At the PET-OMat-S (machine-learned potential) level, W2Zr3N5 (space group P-6m2, No. 187) shows an energy of formation of -1.0 eV per atom. According to B3PW91, wurtzite-kesterite Ag2ZnSiS4 (+1.5% [001] uniaxial strain) has a calculated band gap of 3.2 eV. Measurements on unstrained Ag2ZnSiS4 (Pc) find an optical gap of 3.28 eV (at an unstated temperature, by diffuse reflectance spectroscopy). According to DFT (PBEsol), Li4MnPd5 (space group P4/mmm, No. 123) (remark: not the ground state) has a volume of 13 Å³ per atom. According to HSEsol, Ag2Al2SeS3 (space group C2) has a mean electron mass of 0.22 electron masses. According to PET-OMAD-S (machine-learned potential), SrGa2 (space group P6/mmm) has an energy of formation of -0.5 eV per atom. At the hybrid DFT (HSE06) level, BaSr2Mg3O6 (space group C2, No. 5) (+1.5% [100]/[010] shear strain) shows a calculated smallest direct gap of 4.803 eV, a hole mass (harmonic mean over directions) of 2.764 m_e, an energy relative to the unstrained cell of 0.473 meV/atom and a shear stress of 0.639 GPa. At the DFT (PBEsol) level, Rb4MoS4 (space group P-43m) shows a largest spin moment on one atom of 1.339 μB. At the DD-r2SCANH level, CaB4O7 (calcium tetraborate) (space group Cmcm, No. 63) (under biaxial strain of +3.6% in the (001) plane, other dimensions fixed) shows a calculated smallest direct gap of 10.07 eV. At the DFT (r2SCAN) level, RuRhCo6 (space group Pmm2) (+2% biaxial strain in the (001) plane, other dimensions held) shows a density of states within about 0.2 eV of the Fermi level of 0.979 states/eV per atom, a spin polarisation near the Fermi level of -36.50 % and a largest spin moment on one atom of 1.942 μB. At the r2SCAN+SOC level, Li3MgRh4Zn4 (space group Cm, No. 8) shows a density of states within about 0.4 eV of the Fermi level of 0.413 states/eV per atom. According to DFT (LDA), TiCuSiP (space group P4/nmm) (on the lattice of ZrCuSiP) has a density of states within about 0.2 eV of the Fermi level of 0.282 states/eV per atom. At the rVV10 level, C12H4I4O2S4 (space group P-1, No. 2) (at p = 4.5 GPa) shows a lowest optical phonon at the zone centre (negative if imaginary) of 51.15 cm⁻¹. At the GAM level, Ba2FeCu3Ga10 (space group Cm, No. 8) (at p = 2.5 GPa) shows a density of states within about 0.4 eV of the Fermi level of 0.400 states/eV per atom. At the hybrid DFT (HSE06) level, Ba2OTe (space group P4/nmm) (-3% biaxial strain in the (001) plane) shows a volume of 31 Å³ per atom. Measurements on unstrained Ba2OTe (P4/nmm) find a volume of 31.49 Å³/atom (200 K, diffraction). At the HSE06@PBE level, CdAlGaS2Te2 (space group C2) shows a calculated band gap of 2.0 eV. According to DFT (r2SCAN), SrCaSnPbTe4 (space group P2/m, No. 10) (+3% uniaxial deformation along [010], cell otherwise fixed) has a mean electron mass of 0.23 electron masses. At the hybrid DFT (HSE06) level, Li4Sr4Bi3Sb (space group I4mm) (+1.5% uniaxial strain along [100], other dimensions held) shows a calculated band gap of 1.2 eV. At the DD-RSH-CAM level, C14H20MnN2O10 (space group P-1, No. 2) shows a calculated band gap of 6.5 eV. According to hybrid DFT (HSE06), SrGeCl6 (space group R-3m) (remark: doubtful: it relaxed to a cell whose proportions differ from the given one's by over 8%) has an energy of formation of -1.4 eV per atom. At the r2SCAN+D3(BJ)-ATM level, CO2 (space group P42/mnm) (started as P42/mnm) shows a volume of 14 Å³ per atom. When CO2 (Pa-3) is measured, the volume is 14.82 Å³/atom (150 K, diffraction). At the MACE-MPA-0 (machine-learned potential) level, In3Te2S2 (space group C2/m, No. 12) shows a volume of 28 Å³ per atom. According to DFT (r2SCAN), thortveitite-type indium pyrosilicate (-1.6% [001] uniaxial strain) has a mean electron mass of 0.38 electron masses. At the DFT (PBEsol) level, Mn5Te4 (space group I4/m, No. 87) (spin polarisation off) shows a calculated band gap of 0.0 eV. At the vdW-DF2 level, K2NiF4-type Ba2ZrO4 (+3% [001]/[100] shear strain) shows a calculated band gap of 3.2 eV.